{"formula": "WMoGeSi3", "sg": "P4mm", "xc": "r²SCAN", "phonon-limited resistivity at 300 K [μΩ cm]": 13.5}
{"formula": "w-boron nitride", "sg": "P63mc, hexagonal", "xc": "GFN1-xTB (tight binding)", "energy relative to the zinc blende structure [meV/atom]": 23.74}
{"formula": "NiAgIr2", "sg": "P4/mmm", "xc": "r²SCAN", "volume [Å³/atom]": 14.0}
{"formula": "Rh2YGe2", "sg": "I4/mmm, tetragonal", "xc": "PBEsol", "volume [Å³/atom]": 17.1, "measured": "volume 17.18 Å³/atom (diffraction)"}
{"formula": "cubic perovskite cesium cadmium trichloride", "case": "at 0.5 GPa", "xc": "PET-OMat-S (machine-learned potential)", "volume [Å³/atom]": 29.8, "measured": "CsCdCl3 (Pm-3m) at ambient pressure: volume 28.12 Å³/atom (diffraction)"}
{"formula": "zincblende aluminium arsenide", "case": "-3% uniaxial strain along [111]", "xc": "GW (G0W0@PBE)", "computed smallest direct gap [eV]": 2.572, "measured": "unstrained AlAs (F-43m): smallest direct gap 3.0 eV (300 K)"}
{"formula": "PtRhIr2", "sg": "P4mm, tetragonal", "xc": "PBEsol", "density of states within about 0.2 eV of the Fermi level [states/eV per atom]": 1.051, "mean Fermi velocity [10⁵ m/s]": 4.951, "shear modulus (Hill average) [GPa]": 179.3, "Young's modulus (Hill average) [GPa]": 456.3, "elastic constant C11 [GPa]": 618.5, "elastic constant C12 [GPa]": 159.5}
{"formula": "rocksalt common salt", "sg": "Fm-3m, cubic", "case": "+0.75% biaxial strain in the (001) plane", "xc": "PBEsol", "remark": "doubtful", "lowest optical phonon at the zone centre (negative if imaginary) [cm⁻¹]": 160.1}